Zr-Cu-Bi compound Zr$_{9}$Cu$_{2}$Bi$_{6}$ (No. 149), no spin by r2SCAN+rVV10 -> energy of formation -0.48 eV per atom
gadolinium nickel carbide (Gd$_{4}$Ni$_{3}$C$_{5}$) (No. 12) by r²SCAN -> shear modulus 53 GPa, Young's modulus 138 GPa
Ti5Co (Cmcm) by r²SCAN -> volume 15.9 Å³ per atom
triclinic RuPb15K8Cs8Cl48 (P-1) by HSE -> computed band gap 2.71 eV
zirconium indium nitride (Zr$_{3}$InN) (No. 63), (130)-oriented surface by RPBE -> adsorption energy of N by RPBE -2.46 eV
AcIr2In2 (P4/nmm) by r²SCAN -> elongation of the equilibrium shape 1.09, flatness of the equilibrium shape 1, share of the equilibrium shape on its main form of face 20 %, mean surface energy of the equilibrium shape 1.13 J/m², formation energy of a 5 nm particle -0.305 eV per atom, sphericity of the equilibrium shape 0.97
strontium bismuth selenide (Sr$_{2}$Bi$_{2}$Se$_{5}$) (No. 164), P in an interstitial position by r2SCAN+rVV10, against HSE06's band edges -> defect's donor level, below the conduction-band bottom 0.26 eV, defect's acceptor level, above the valence-band top 1.08 eV, defect's deepest level, from the nearer band edge 0.55 eV
Tm2MgSe4 (Fd-3m) by HSE (remark: 4f levels left out) -> computed band gap 2.23 eV
Ti$_{4}$CN (No. 166) by r²SCAN -> density 4.69 g/cm³, energy above competing phases 69 meV/atom, cohesive energy 6.23 eV/atom, states at Fermi level 0.88 per eV per atom
ordered CdTe$_{0.2}$S$_{0.8}$ (No. 82) by derived from a search for surface states (r2SCAN) (remark: may differ on a face or cut of like energy) -> share of the crystal's semilocal gap that the face keeps 100 %
Fe-Ni compound Fe$_{4}$Ni$_{5}$ (No. 123), (221)-oriented surface by r²SCAN -> surface energy 2.65 J/m²
Li$_{2}$HgSiSe$_{4}$ (No. 31) by HSE -> computed least direct gap 2.45 eV
BaZrO3 (I4/mcm) by HSE -> computed band gap 4.73 eV [experiment: BaZrO3 (perovskite, Pm-3m): band gap = 5.0 eV (powder, optical spectroscopy)]
Mn-Ni-Ga compound MnNi$_{4}$Ga$_{3}$ (No. 166) by r2SCAN, from the Fermi surface -> mean plasma frequency 5.20 eV
SrCd2As2 (P-3m1) by r2SCAN+rVV10 -> bulk modulus 55 GPa
K2SiN2 (Ibam) by HSE -> computed band gap 3.22 eV